First-principles data

Q: What does r²SCAN give for Ga$_2$AgAsSe$_2$ (space group I$\bar{4}$m2, #119)?
A: The theoretical band gap is 0.35 eV.

Q: What does HSE give for In$_2$Cd$_3$S$_6$ (space group P3m1, #156)?
A: The theoretical band gap is 1.48 eV.

Task: estimate the DD-r2SCANH with spin-orbit coupling result for TaRhO$_4$ (space group I4$_1$md, #109).
Answer: theoretical band gap 2.61 eV

Q: What does B3LYP give for V$_7$Y$_8$SiO$_{32}$ (space group I$\bar{4}$, #82)?
A: The theoretical band gap is 1.05 eV.

Q: What does HSE give for K2SiSe3 (space group P-1)?
A: The theoretical band gap is 3.09 eV.

Q: What does r2SCAN+rVV10 give for Sn$_2$Cu$_5$Te$_7$ (space group C2, #5)?
A: The theoretical band gap is 0.00 eV.

Q: What does HSE give for Ta$_{16}$GaSc$_{15}$O$_{64}$ (space group C2, #5)?
A: The theoretical band gap is 5.66 eV.

Q: What does r2SCANh give for Cd$_{15}$Mg$_8$SiS$_{24}$ (space group P1, #1)?
A: The theoretical band gap is 1.55 eV.

Q: What does DD-RSH-CAM give for S$_2$O$_5$F$_2$ (space group P$\bar{4}$2$_1$c, #114)?
A: The theoretical band gap is 12.04 eV.

Q: What does an optimally tuned hybrid with spin-orbit coupling give for layered perovskite TiSr$_2$O$_4$?
A: The theoretical band gap is 4.10 eV.
When it is measured, the band gap is 3.5 eV (powder, UV-Vis against BaSO4).

Q: What does G0W0 with spin-orbit coupling give for NaCsTe (space group P4/nmm, #129)?
A: The theoretical band gap is 3.60 eV.

Q: What does r2SCANh give for In2GeSe4 (space group C2/m)?
A: The theoretical band gap is 0.70 eV.

Q: What does DD-r2SCANH give for KNaS2 (space group P63/mmc)?
A: The theoretical band gap is 3.59 eV.

Task: estimate the HSE result for Ba$_2$Sb$_2$O$_5$ (space group P2$_1$/m, #11).
Answer: theoretical band gap 3.40 eV

Q: What does HSE give for BaVN2 (space group P4/nmm)?
A: The theoretical band gap is 1.63 eV.

Task: estimate the r²SCAN result for Nb$_{15}$Ba$_{24}$SbO$_{64}$ (space group R3m, #160).
Answer: theoretical band gap 4.58 eV